* RhIn in P213, cubic: DFT (r2SCAN) volume 17 Å³/atom; vs measured: RhIn (Pm-3m): volume 16.32 Å³/atom (diffraction)
* NaCrTiS4 in Cm, monoclinic, at 2.5 GPa: DFT (PBEsol) volume 19 Å³/atom
* Nb3Ru4Ir in I4/mmm, tetragonal: SevenNet-0 (machine-learned potential) lowest optical phonon at the zone centre (negative if imaginary) -49.75 cm⁻¹
* Sc2SnSe in R-3m, rhombohedral: DFT (LDA) volume 21 Å³/atom